Simulation summary

Cd2HgS2Se [#44], Cl substituting for Se, 1 out of 5 by r2SCAN -> energy of substitution -0.02 eV
Co2CuAl3 [#123] by r2SCAN -> formation energy per atom -0.44 eV/atom
Co3Ga2 [#123] by r2SCAN (remark: doubtful) -> volume per atom 11.6 Å3/atom
LaCoPO (lanthanum cobalt oxyphosphide) [#129] by vdW-DF-C09 -> net spin moment 0.13 μB/atom; vs observed: saturation moment per atom 0.07375 μB (layered RMXO-type oxide, powder, dc magnetization)
Ga4TeSe3 [Pmn21], Br substituting for Te, 1 in 4 by optPBE-vdW -> calculated energy of the lowest unoccupied state relative to the highest occupied state 0.000 eV
Zr3Pt3ZnAl2 [#38] by r2SCAN -> cell length a 3.635 Å, lattice parameter b 12.21 Å, c-axis lattice parameter 7.152 Å, density ρ 10.23 g/cc, mean nearest-neighbour distance 2.672 Å, minimum interatomic distance 2.544 Å
NaBH3 [#2] by HSE06 -> calculated energy band gap 5.92 eV
YRhGe [#62] by LDA -> DOS near EF (about ±0.4 eV) 0.540 states/eV per atom